DFT results

Ga2Al3AsSb4 (Cm, #8) was studied in sX-LDA, where its calculated direct band gap equals 0.799 eV.
Within vdW-DF-cx+U+SOC, triuranium octoxide (P-31m, #162) (remark: doubtful) is found to have a calculated band-gap energy of 0.0 eV. Experimentally, U3O8 (Amm2) has a band gap of 1.89 eV (film, UV-vis spectroscopy).
Within DFT-r2SCAN, a neutral Hg vacancy in MgHgS2 (I-42d) (40-atom cell) is found to have an average nearest-neighbor outward relaxation at the defect site of -0.067 angstrom and a maximum host-atom displacement of 0.170 angstrom.
A (010) slab of VIr5 (Cmmm, #65) (11.4 Å film) was studied in DFT-r2SCAN, where its average nearest-neighbor distance equals 2.596 angstrom, its vertical distance between the film's topmost and bottommost nuclei equals 9.282 angstrom and its shortest interatomic distance equals 2.536 angstrom.
TiS (P-6m2) was studied in BLYP, where its density of states N(E) averaged over approximately EF ± 0.4 eV equals 0.409 states/eV per atom.
Within DFT-PBEsol, a neutral Ca vacancy in CaCuO2 (Cmmm) (32-atom cell, from the pure elements) is found to have a defect formation energy of 7.4 eV.
A Pt-for-Ni substitution (site 2 of 2) in nickel orthovanadate (Cmce, #64) (1 in 6) was studied in r2SCAN+rVV10, where its substitution energy equals 3.8 eV.
Within DFT-PBEsol, a Bi-for-Zr substitution in HfZr2NbN4 (P4/mmm, #123) (1 in 8) is found to have a substitution energy of 7.9 eV.
Sr2CaPt8Pd (C2/m, #12) was studied in r2SCAN+SOC, where its density of states N(E) averaged over approximately EF ± 0.4 eV equals 0.592 states/eV per atom.
A neutral vacant Ti site in ordered Zr0.8Ti0.2In (P4/mmm, #123) (40-atom cell, from the pure elements) was studied in PET-OMat-S (machine-learned potential), where its defect formation energy equals 0.8 eV.
Nb2MoCrN4 (Pm, #6) was studied in r2SCAN+rVV10, where its density of states N(E) averaged over approximately EF ± 0.4 eV equals 0.279 states/eV per atom and its largest atomic spin magnetic moment equals 2.380 Bohr magnetons.
ordered SnSe0.5Te0.5 (Pmm2, #25) was studied in SCAN+rVV10, where its V/N equals 30 Å³/atom.
Within MACE-MPA-0 (machine-learned potential), a (100) slab of Zr3Fe (Cmcm, #63) (6.5 Å film) is found to have a surface energy σ of 1.8 J/m2.
Within DFT-PBEsol, a (10-10) slab of Ti3Nb3Ge2Si (P-62m, #189) (11.8 Å film) is found to have an E_vac − EF of 4.2 eV.
aluminum antimonide (Cm, #8) was studied in DFT-PBEsol, where its length of lattice vector a equals 13.23 angstrom, its lattice parameter b equals 3.156 angstrom, its length of lattice vector c equals 7.428 angstrom, its D_calc equals 5.072 g/cm³, its average nearest-neighbor distance equals 2.749 angstrom and its β angle of the conventional unit cell equals 109.6 degrees. In experiments on AlSb (cubic, F-43m), the density is 4.26 g/cm³ (298 K).
Within DFT-HSE06, a (001) slab of ScIrO4 (P21/c, #14) (10.5 Å film) is found to have an ionization energy of 6.2 eV.
Within SevenNet-l3i5 (machine-learned potential), AgPt3AlGa (Pmc21) is found to have a V/N of 16 Å³/atom.
The (010) surface of BaCu2Al (Pmmn) (6.9 Å film) was studied in DFT-r2SCAN, where its average nearest-neighbor distance equals 2.605 angstrom, its vertical distance between the film's topmost and bottommost nuclei equals 5.505 angstrom and its shortest interatomic distance equals 2.435 angstrom.
Within TM, a (001) slab of Ta2WC3 (I4/mmm, #139) (13.2 Å film) (remark: doubtful: it includes the strain energy of another functional's geometry) is found to have a surface energy σ of 1.6 J/m2.
A (110) slab of Ti4CO (I41md, #109) (9.9 Å film) was studied in DFT-PBEsol, where its density of states N(E) averaged over approximately EF ± 0.2 eV equals 1.076 states/eV per atom.
Ti3Cr2N5 (Immm, #71) was studied in PET-OMat-S (machine-learned potential), where its GH equals 136.7 GPa, its VRH-averaged elastic modulus E equals 343.7 GPa, its Poisson's ratio (Hill) equals 0.257, its longitudinal wave velocity of the polycrystalline aggregate equals 8.580 km s⁻¹, its polycrystalline shear wave velocity equals 4.905 km s⁻¹ and its Debye temperature ΘD from the average sound velocity equals 772.1 K.
Within DFT-r2SCAN, As substituting for Si (next to 3 Ni and 6 Ta) in TaNiSi (P-62m) (16.7% As) is found to have a density of states N(E) averaged over approximately EF ± 0.4 eV of 0.655 states/eV per atom.
Within DFT-r2SCAN, Y3CoAl3Sn2 (P-62m, #189) is found to have an E_f of -0.7 eV/atom.
A (100) slab of AcZnAsO (P4/nmm, #129) (6.2 Å film) was studied in DFT-HSE06, where its average nearest-neighbor distance equals 2.415 angstrom, its vertical distance between the film's topmost and bottommost nuclei equals 4.479 angstrom and its shortest interatomic distance equals 2.339 angstrom.